DFT results

crystal	space group	case	expt.	theory	remark	result
HfZrS2Se2	C2/m, #12	nanosheet, 3 layers	-	HSE03	doubtful: the result may have an error that comes from the set-up or the analysis	mean electron effective mass 0.43 m_e
Mn2TiSe4 (0 1 0)	Cm, #8	3.5 Å film	-	DFT-HSE06	-	calculated band gap 2.12 eV
CoAgCu5	I4mm	neutral Cu vacancy (site 5 of 5), 35-atom cell	-	DFT-r2SCAN	-	mean outward shift of the defect site's first shell of neighbours -0.029 Å; largest shift of a host atom 0.068 Å
Ti2FeIr	P4/mmm, #123	neutral vacancy on the titanium sublattice, 32-atom cell	-	DFT-r2SCAN	doubtful	density of states within about 0.4 eV of the Fermi level 0.519 states/eV per atom; spin polarisation near the Fermi level 19.67 %; net spin moment of the cell 4.133 μB; largest spin moment on one atom 1.677 μB
hexagonal perovskite Ba5Nb4O15	-	substitutional manganese on the niobium site (3-fold site), 1 in 4	-	DFT-PBEsol	-	net spin moment of the cell 2 μB; largest spin moment on one atom 1.566 μB
Sc2SbSe (1 0 0)	Pnma, #62	16.9 Å film	-	optPBE-vdW	doubtful: it includes the strain energy of another functional's geometry	surface energy 1.24 J/m2
Mg4La2AuAg (1 1 0)	Amm2, #38	4.0 Å film	-	DFT-HSE06	doubtful	density of states within about 0.2 eV of the Fermi level 0.682 states/eV per atom
Sc5Ga2Si	Fmmm, #69	neutral native gallium interstitial, 32-atom cell	-	DFT-HSE06	-	density of states within about 0.4 eV of the Fermi level 0.603 states/eV per atom
K4AsP3H4	P1	-	-	PET-MAD-S 1.6 (machine-learned potential)	-	bulk modulus 12 GPa
perovskite LiNiH3	-	neutral boron interstitial, 40-atom cell	-	WC	-	density of states within about 0.4 eV of the Fermi level 0.144 states/eV per atom
fluorite-type BaF2	-	-	volume = 19.86 Å³/atom (diffraction)	DFT-HSE06	-	volume 19.9 Å³/atom
BaTiO3	C222_1, #20	substitutional lithium on the titanium site (site 1 of 2), 1 in 6	-	DFT-PBEsol	-	net spin moment of the cell 3 μB; largest spin moment on one atom 0.284 μB
Ga4NPAs2	Pmm2, #25	substitutional silicon on the phosphorus site, 1 in 4	-	MACE-MPA-0 (machine-learned potential)	-	substitution energy 1.34 eV
CaIn5O8	F-43m, #216	neutral vacancy on the oxygen sublattice (next to 1 Ca and 3 In), 56-atom cell	-	r2SCAN+D3(BJ)-ATM	-	density of states within about 0.4 eV of the Fermi level 0.096 states/eV per atom
Ni2B	I4/mcm	-	-	DFT-PBEsol	-	density of states within about 0.4 eV of the Fermi level 0.644 states/eV per atom
Pd3Bi3Sb	R-3, #148	-	-	SCAN+rVV10	-	density of states within about 0.4 eV of the Fermi level 0.462 states/eV per atom
CaNiSb2	P4/nmm	neutral Ca vacancy, 32-atom cell, from the pure elements	-	DFT (LDA)	doubtful: it includes the strain energy of another functional's geometry	formation energy 3.54 eV
SrCaMgAsSb (1 1 0)	Cmc2_1, #36	8.7 Å film	-	PBEsol+D3	-	electron affinity 2.35 eV
Ca2Mg3Y	P4/mmm, #123	substitutional indium on the magnesium site (14-fold site), 1 in 12	-	AM05	-	density of states within about 0.4 eV of the Fermi level 0.879 states/eV per atom
chalcopyrite CdSiP2 (1 1 0)	-	10.0 Å film	-	DFT-PBEsol	-	ionization energy 5.48 eV
TiSn3S4Se4	C2, #5	neutral vacancy on the selenium sublattice (site 1 of 2), 24-atom cell, from the pure elements	-	DFT-HSE06	doubtful: it includes the strain energy of another functional's geometry	formation energy 1.11 eV
SrHfO3	Cmcm	Na substituting for Sr (8-fold site), 1 in 8	undoped SrHfO3 (cubic perovskite, Pm-3m): band gap = 6.1 eV	DFT-HSE06	doubtful: the k-mesh, or the interpolation on it, may be too coarse	calculated widest gap near the Fermi level 5.618 eV
Tl2WCl4Br2	C2/m	neutral Tl vacancy, 36-atom cell, from the pure elements	-	DFT (LDA)	doubtful: it includes the strain energy of another functional's geometry	formation energy 0.93 eV
V4WRu (1 1 0)	P4/mmm, #123	8.4 Å film	-	DFT-r2SCAN	-	work function 4.76 eV